Computed values

* pyrite IrO2, (001) in-plane biaxial strain of +3%: r2SCAN+rVV10 density of states within about 0.4 eV of the Fermi level 0.639 states/eV per atom
* VAu4 (space group I4/m), spiral order, spins rotating in 120° steps: DFT (LDA) density of states within about 0.4 eV of the Fermi level 0.788 states/eV per atom, largest spin moment on one atom 1.708 μB, energy relative to the parallel start -10.85 meV per V atom; vs expt.: VAu4 (I4/m): ordered moment 1 μB (for V, pulsed-field magnetization)
* TiCu2Al (space group Fm-3m): DFT (r2SCAN) density of states within about 0.4 eV of the Fermi level 0.426 states/eV per atom
* La4CuPdSn8 (space group Cm): hybrid DFT (HSE06) density of states within about 0.4 eV of the Fermi level 0.314 states/eV per atom
* RuWO5 (space group C2/c): DFT (r2SCAN) density of states within about 0.4 eV of the Fermi level 0.448 states/eV per atom, spin polarisation near the Fermi level -19.28 %, largest spin moment on one atom 0.274 μB
* Cu3Ta13 (space group Amm2), constrained to the Cu3Mo13 lattice: rev-vdW-DF2 density of states within about 0.4 eV of the Fermi level 0.777 states/eV per atom
* Co9ZnGa2 (space group P4/mmm), P = 4 GPa: GAM density of states within about 0.4 eV of the Fermi level 1.472 states/eV per atom, spin polarisation near the Fermi level -81.28 %, largest spin moment on one atom 1.710 μB
* Ni2GaSnAl (space group P2/m): HISS density of states within about 0.4 eV of the Fermi level 0.169 states/eV per atom
* Ti5Mo3C2N2 (space group C2): AM05 density of states within about 0.4 eV of the Fermi level 0.635 states/eV per atom
* CrPt12Zn3 (space group P4/mmm), -1.5% biaxial strain in (001), no Poisson relaxation: LDA (VWN) density of states within about 0.4 eV of the Fermi level 0.812 states/eV per atom, spin polarisation near the Fermi level 17.28 %, largest spin moment on one atom 2.064 μB
* Ge3Si2C (space group P3m1), under uniaxial strain of -1.5% in the [0001] direction: DFT-PBEsol density of states within about 0.4 eV of the Fermi level 0.153 states/eV per atom, energy relative to the unstrained cell 2.883 meV/atom, uniaxial stress, positive in tension -3.321 GPa
* Ni3GeS4 (space group Fmm2): DFT (r2SCAN) density of states within about 0.4 eV of the Fermi level 0.773 states/eV per atom